tetragonal Al₃Ni₈C (P422); HSE; volume: 11.1 Å³ per atom
BaRh2GaAs (I4mm); MS-PBEl; density of states within about 0.2 eV of the Fermi level: 0.258 states/eV per atom
Sn2GeSi5 (Cmm2); GFN1-xTB (tight binding) (remark: without LO-TO splitting); top optical phonon: 467 cm⁻¹
hexagonal SnTa₂ (P6₃/mmc); GGA-PBEsol; volume: 18.6 Å³ per atom
cubic Al₄P₃N (P-43m); PET-MAD-S 1.6 (machine-learned potential); volume: 17.5 Å³ per atom
trigonal Sr₂PI (P-3m1); GGA-PBEsol (remark: doubtful: two programs disagree under PBEsol); mean lattice thermal conductivity at 300 K: 1.146 W/(m K); lattice thermal conductivity across the c axis at 300 K: 1.339 W/(m K); lattice thermal conductivity along the c axis at 300 K: 0.760 W/(m K); mean lattice thermal conductivity at 300 K with a single isotope of each element: 1.147 W/(m K)
orthorhombic Na₄FrBr₅ (Immm); HSE; computed smallest direct gap: 4.870 eV
rhombohedral Mg₂BaAs₂O₈ (R-3); PET-OMat-S+D3(BJ) (machine-learned potential); lowest optical phonon at the zone centre (negative if imaginary): 76.67 cm⁻¹; mean lattice thermal conductivity at 300 K: 2.697 W/(m K); lattice thermal conductivity across the c axis at 300 K: 3.362 W/(m K); lattice thermal conductivity along the c axis at 300 K: 1.366 W/(m K); mean lattice thermal conductivity at 300 K with a single isotope of each element: 2.714 W/(m K)
monoclinic Al₃PAsSb (Cm); TPSSh; computed smallest direct gap: 1.473 eV
cubic RhYTe (F-43m); DFT-LDA; hole mass (harmonic mean over directions): 0.165 m_e; shear modulus (Hill average): 52.33 GPa; Young's modulus (Hill average): 136.8 GPa; elastic constant C11: 193.8 GPa; elastic constant C12: 80.36 GPa
rhombohedral Sr₂P (R-3m); rVV10; density of states within about 0.4 eV of the Fermi level: 0.569 states/eV per atom
tetragonal NiFePt₂Ca₄N₂ (I4/mmm); HSE (remark: doubtful); largest spin moment on one atom: 2.757 μB
rhombohedral InLuB₂O₆ (R-3); DFT-LDA; mean electron mass: 0.57 electron masses
orthorhombic ZnCuRuZr (Pmmm); GGA-PBEsol; resistivity at 300 K: 28.8 μΩ cm
tetragonal SnAg₂MgSe₄ (P-42m), uniaxial [001] strain of +1.5%; r²SCAN; volume: 27.5 Å³ per atom
rhombohedral AlIrRu₄Mo₂ (R-3m); r2SCAN+SOC; density of states within about 0.2 eV of the Fermi level: 0.256 states/eV per atom
orthorhombic AlFe₂Zr₂ (Immm), uniaxial [100] strain of +3%, laterally clamped; HSE12; computed band gap: 0.00 eV
monoclinic NbLaO₄ (C2/m); r²SCAN; volume: 16.8 Å³ per atom [measured: NbLaO4 (C2/c): volume 13.95 Å³/atom (diffraction)]
monoclinic GaIn₃P₃Sb (Pm); PET-MAD-S 1.6 (machine-learned potential); lowest optical phonon at the zone centre (negative if imaginary): 39.73 cm⁻¹
orthorhombic AlGa₂InAs₄ (Pmm2); r²SCAN; energy of formation: -0.47 eV per atom
chalcopyrite CuBSe2 (I-42d); HISS+SOC; computed band gap: 2.71 eV
orthorhombic Ru₅Ta (Cmmm); PET-OMat-S (machine-learned potential) (remark: without LO-TO splitting); top optical phonon: 222 cm⁻¹
rhombohedral Pb₃Cl₃I₂Br (R3); mTASK; computed band gap: 4.48 eV
CaZnGe (P63/mmc); GGA-PBEsol; energy of formation: -0.56 eV per atom